First-principles data

With r2SCAN+rVV10, we obtain for Sr<sub>2</sub>InUS<sub>6</sub> (R3) a volume of 25 Å³ per atom.
With r2SCAN, we obtain for KSiF<sub>6</sub> (R-3m) a volume of 13 Å³ per atom.
With r2SCAN+rVV10, we obtain for C<sub>11</sub>H<sub>10</sub>Cu<sub>2</sub>I<sub>2</sub>N<sub>2</sub>S (P-1) a volume of 13 Å³ per atom.
With r2SCAN, we obtain for YFe4B4 (P42/n) a volume of 11 Å³ per atom.
Calculations on Pb<sub>2</sub>HgCrO<sub>6</sub> (P-1) with r2SCAN+rVV10 yield a volume of 16 Å³ per atom. In the lab, it shows a volume of 16.56 Å³/atom (293 K, diffraction).
With r2SCAN+U, we obtain for CsNa<sub>2</sub>PuCl<sub>6</sub> (R3) a volume of 30 Å³ per atom.
With r2SCAN+U+rVV10, we obtain for VClF (C2/m) a volume of 17 Å³ per atom.
Calculations on TcHBrCl<sub>6</sub> (P1) with r2SCAN+rVV10 yield a volume of 26 Å³ per atom.
Calculations on CeMgSn (Pnma) with r2SCAN yield a volume of 28 Å³ per atom.
With r2SCAN+rVV10, we obtain for MgTe (P6<sub>3</sub>/mmc) a volume of 26 Å³ per atom. In experiments on MgTe (P63mc), the volume is 32.42 Å³/atom (diffraction).
With r2SCAN+rVV10, we obtain for C17H12ClNO (P-1) a volume of 10 Å³ per atom.
With r2SCAN, we obtain for Na<sub>2</sub>InCrS<sub>4</sub> (P2/m) a volume of 19 Å³ per atom.